As measured, NbBiBa2O6 (double perovskite, R-3) has a smallest direct gap of 3.24 eV (film, UV-vis transmission and reflection). We ran HSE06 on cubic NbBiBa<sub>2</sub>O<sub>6</sub> in Fm-3m and found that its calculated least direct gap is 3.24 eV. We ran r2SCAN on a (10-11)-oriented trigonal MoNaKO<sub>4</sub> surface in P3m1 (remark: perhaps lowered by a distortion) and found that its surface energy is 0.31 J/m2. Experimentally, W0.6N (alloy, δ_H^IV, P63) has a density of 10.63 g/cm³ (film, X-ray density from approximate composition). When W3N5 in Cm is calculated with r2SCAN, the density is 11.72 g/cm³, the energy above competing phases is 110 meV/atom, the cohesive energy is 6.40 eV/atom and the states at Fermi level is 0.06 per eV per atom. When a (103)-oriented orthorhombic ordered Sn<sub>0.75</sub>Ge<sub>0.25</sub> surface in Pmma is calculated with r2SCAN, the surface energy is 0.72 J/m2. When tetragonal Zn<sub>2</sub>NiMnHfGe<sub>4</sub> in P-4m2 is calculated with r2SCAN, the volume is 16.4 Å³/atom. We ran r2SCAN on a (001)-oriented tetragonal V<sub>2</sub>FeO<sub>4</sub> surface in I4<sub>1</sub>/amd and found that its work function is 3.82 eV. When orthorhombic SnCu<sub>3</sub>Li<sub>7</sub>Na<sub>4</sub>Te<sub>9</sub> in C222<sub>1</sub> is calculated with HSEsol, the density is 4.49 g/cm³. When hexagonal CoCu<sub>2</sub>Se<sub>3</sub> in P6<sub>3</sub>/mmc is calculated with r2SCAN+rVV10, the density is 6.57 g/cm³, the energy above competing phases is 58 meV/atom, the cohesive energy is 3.79 eV/atom and the states at Fermi level is 0.31 per eV per atom. When hexagonal Zn<sub>2</sub>GaO<sub>6</sub>N in P-62m is calculated with r2SCAN+rVV10, the magnetic moment is 0.00 μB/atom. We ran r2SCAN+rVV10 on orthorhombic Ti<sub>2</sub>OSe<sub>2</sub> in Pnma and found that its density is 5.34 g/cm³, its energy above competing phases is 110 meV/atom, its cohesive energy is 5.50 eV/atom and its states at Fermi level is 0.25 per eV per atom. When BaNiTiO4 in Pmc21 is calculated with r2SCAN+U, the largest atomic moment is 1.69 μB, the magnetisation is 0.00 T and the lead of parallel spins over the best other order is -1 meV per magnetic atom. When monoclinic GaHfO<sub>5</sub>B in Cc is calculated with r2SCAN, the volume is 10.7 Å³/atom. When tetragonal Pt<sub>4</sub>Ni<sub>3</sub> in I4/mmm is calculated with r2SCAN, the bulk modulus is 243 GPa. We ran r2SCAN on Ta6NbBi in Pmm2 and found that its volume is 18.8 Å³/atom. We ran r2SCAN on hexagonal NiWP in P-62m and found that its bulk modulus is 272 GPa. When rhombohedral RuSnNi<sub>2</sub>O<sub>6</sub> in R3 is calculated with r2SCAN+U+rVV10, the formation energy is -1.40 eV/atom. When triclinic HfGaCoS<sub>5</sub> in P-1 is calculated with r2SCAN+rVV10, the magnetic moment is 0.00 μB/atom. When tetragonal Sn<sub>5</sub>Mn<sub>8</sub>Ti<sub>7</sub> in P4/m is calculated with r2SCAN+DMFT at 600 K with a fixed double counting, paramagnetic, the paramagnet's gap by DMFT is 0.0 eV and the instantaneous local moment by DMFT is 2.89 μB. When orthorhombic Sn<sub>3</sub>O<sub>5</sub> in Pmn2<sub>1</sub> is calculated with r2SCAN+rVV10, the density is 6.52 g/cm³, the energy above competing phases is 35 meV/atom and the cohesive energy is 4.88 eV/atom. We ran r2SCAN on cubic Sr<sub>2</sub>LiIO<sub>6</sub> in Fm-3m and found that its magnetic moment is 0.00 μB/atom. When monoclinic CoMnB<sub>4</sub> in P2<sub>1</sub>/m is calculated with r2SCAN, the magnetic moment is 0.00 μB/atom. As measured, TiO2 (P42/mnm) has a volume of 10.41 Å³/atom (diffraction). We ran r2SCAN on tetragonal TiO<sub>2</sub> in I-42d and found that its volume is 15.8 Å³/atom. We ran r2SCAN+rVV10 on LaNbF7 in P21/c and found that its volume is 12.9 Å³/atom. We ran r2SCAN on trigonal Mg<sub>2</sub>SrSb<sub>2</sub> in P-3m1 and found that its magnetic moment is 0.00 μB/atom.